First-principles data

DFT (PBEsol) gives RbNaZn2As2 [P-3m1] a heat of formation of -0.40 eV atom⁻¹.

PET-OMat-S (machine-learned potential) predicts that CsK2Au3 [P4/mmm] has an elastic tensor component C44 of 7.82 GPa, a Hill-averaged Poisson ratio of 0.259, a polycrystalline longitudinal sound velocity of 1.913 km s⁻¹, a polycrystalline transverse sound velocity of 1.091 km s⁻¹ and a θD^el of 110.1 K.

EAM (force field) predicts that Ta2W2Co [I4/mmm] (remark: not the ground state) has a Hill shear modulus of 86.90 GPa, an E_VRH of 228.0 GPa, an elastic tensor component C11 of 297.5 GPa, an elastic tensor component C12 of 164.2 GPa, an elastic tensor component C13 of 159.4 GPa and an elastic tensor component C33 of 262.0 GPa.

HSE12s gives Mg3Y6Al2In [Immm] a calculated band-gap energy of 0.00 eV.

DFT (LDA) gives RbAlS2 [Ama2] a CBM effective mass of 0.35 m₀.

PBEsol+D3 gives KHS [P2_1/m] (+2.4% equibiaxial strain in (001), other strain components zero) a calculated smallest direct gap of 3.156 eV.

DFT (PBEsol) predicts that VPt4 [I4/m] has an average DOS within approximately ±0.2 eV of the Fermi level of 1.217 states/eV per atom, a Hill shear modulus of 111.3 GPa, an E_VRH of 295.1 GPa, an elastic tensor component C11 of 417.6 GPa, an elastic tensor component C12 of 195.7 GPa and an elastic tensor component C13 of 231.1 GPa.

hybrid DFT (HSE06) gives Mg3Hf2TiIr3Ga3 [Imm2] a theoretical density of 11.11 g/cm³, an average nearest-neighbor distance of 2.682 Å, a lattice constant a of 4.462 Å, a length of lattice vector b of 13.37 Å, a cell parameter along the c axis of 6.330 Å and a mean separation ⟨d⟩ between titanium and its 8 closest neighbors of 2.660 Å.

hybrid DFT (HSE06) predicts that PtAu4 [I4/m] (+1.5% (100) biaxial strain) has a calculated band-gap energy of 0.00 eV.

DFT (PBEsol) predicts that SnGe3C2 [Cm] (at 8 GPa) has a cell volume per atom of 15.2 Å3/atom.

DFT (r2SCAN) gives In3GaTeSeS2 [Pm] a static dielectric constant ε0 of 16.1.

DFT (r2SCAN) predicts that MnCoNi4 [Pmm2] has a cell volume per atom of 11.1 Å3/atom.

As measured, In (I4/mmm) has a volume of 25.49 Å³/atom (diffraction). DFT (PBEsol) predicts that In [I4/mmm] has a cell volume per atom of 25.5 Å3/atom.

SevenNet-0 (machine-learned potential) predicts that NbNi2 [Cmcm] (+1.6% equibiaxial strain in (001), other strain components zero) has a strain energy Es of 9.686 meV atom⁻¹ and an average in-plane stress (tensile positive) of 7.107 GPa.

DFT (r2SCAN) gives B2AsN [P-4m2] (remark: without LO-TO splitting) a highest optical phonon frequency at Γ of 862 cm^-1.

DFT (PBEsol) predicts that Au4CuIn [C2/m] has a bulk modulus B of 150 GPa.

When unstrained CaO (Fm-3m) is measured, the smallest direct gap is 7.08 eV (assigned to Γ though others put the least direct gap at X, at an unstated temperature). hybrid DFT (HSE06) gives CaO (ε = +1.6% along [110], all other strain components zero) a calculated smallest direct gap of 5.690 eV.

BEEF-vdW gives In3Ga3AlP7 [R3m] a CBM effective mass of 0.11 m₀.

hybrid DFT (HSE06) predicts that Be2AuGaSe4 [I-42m] has a lowest zone-center optical phonon frequency (negative if imaginary) of 45.84 cm^-1.

In the lab, HfSiO4 (I41/amd) shows a highest zone-centre phonon of 1018 cm⁻¹ (Raman spectroscopy). DFT (PBEsol) gives HfSiO4 [P-42_1m] (remark: without LO-TO splitting) a highest optical phonon frequency at Γ of 866 cm^-1.

DFT (PBEsol) predicts that SnZnS2 [C2] has a cell volume per atom of 22.1 Å3/atom.

DFT (PBEsol) predicts that BiSbIn2S6 [Pm] (remark: doubtful) has a direction-averaged hole mass mh (harmonic mean) of 0.852 m₀.

rev-vdW-DF2 gives ScWN3 [Pmc2_1] a direction-averaged hole mass mh (harmonic mean) of 0.957 m₀.

DFT (r2SCAN) gives Zn6Te5O [P31m] a CBM effective mass of 0.11 m₀.